* Al₅N₂P₂As [I4̄m2]: HSE06 (remark: doubtful) calculated direct band gap 0.614 eV
* Sc₂MgSiSe₆ [R3̄]: evGW0@r2SCAN calculated direct band gap 1.777 eV
* YSF [P6₃/mmc]: r2SCANh calculated direct band gap 4.404 eV
* C₇H₁₀O₅ [P2₁]: DD-RSH-CAM calculated direct band gap 9.873 eV
* ilmenite CdTiO3 [R-3]: sX-LDA calculated direct band gap 4.742 eV; vs observed: CdTiO3 (R-3): band gap 4.0 eV (film, 151.04 nm, UV-Vis transmission)
* beta-InSe [P63/mmc]: HSE06+D3 calculated direct band gap 1.266 eV; vs observed: band gap 1.34 eV (12 K, photoluminescence)
* BiAlMg₂O₆ [R3], under biaxial strain of +1.6% in the (0001) plane: r²SCAN calculated direct band gap 2.040 eV
* In2SeS [P-6m2], -1% biaxial strain in the (0001) plane: GW (G0W0@PBE) calculated direct band gap 1.430 eV
* AuCdF₅ [P1̄], under biaxial strain of -1.5% in the (001) plane: CAM-B3LYP calculated direct band gap 7.879 eV
* C₇H₈O₂Te [P1̄], +1.5% strain along [010], no Poisson relaxation: r2SCAN+D3(BJ) calculated direct band gap 2.260 eV
* PtZr₃S₆Se₂ [P3m1], under biaxial strain of -3% in the (0001) plane: r2SCAN+rVV10 calculated direct band gap 1.358 eV
* AgAuCdSiS4 [I-4]: r²SCAN calculated direct band gap 1.038 eV
* MgGeAl₂In₂O₈ [Cm]: DD-r2SCANH calculated direct band gap 4.709 eV
* Ag₆AsPO₈ [R3], under biaxial strain of -3% in the (101̄0) plane: LC-ωPBE (remark: doubtful: the cells may differ in a second way, such as a distortion that only some of them made, so their differences needn't come from the stated change) calculated direct band gap 7.155 eV
* TiGeO₄ [I4̄m2], fixed TiVO₄ cell: LDA calculated direct band gap 2.537 eV
* C₈H₄N₂Se₂ [P2₁/c], fixed C₈H₄N₂S₂ cell: optPBE-vdW calculated direct band gap 2.753 eV
* InGa2Al4P7 [Imm2]: evGW@r2SCAN calculated direct band gap 2.184 eV
* C₃Se₂ [Cmce]: B1WC calculated direct band gap 2.215 eV
* CO₂ [P4₂/mnm], at p = 0.5 GPa: HSE06+D3 calculated direct band gap 8.830 eV
* C₄HAs₅ [P2₁/c]: HISS calculated direct band gap 1.520 eV, directionally averaged hole effective mass (harmonic mean) 1.013 mₑ
* PtSeO₄ [Cmcm], at p = 7.5 GPa: DD-RSH-CAM calculated direct band gap 2.518 eV
* RbLi2BrCl2 [Immm], +1.6% uniaxial strain along [010]: HSE06 calculated direct band gap 6.064 eV
* GaAl4N5 [I4/m], -4.5% uniaxial strain along [100]: LDA calculated direct band gap 3.852 eV
* Ba3Mg2Cu2As4 [P-3m1], +2% uniaxial strain along [11-20]: B1WC calculated direct band gap 1.267 eV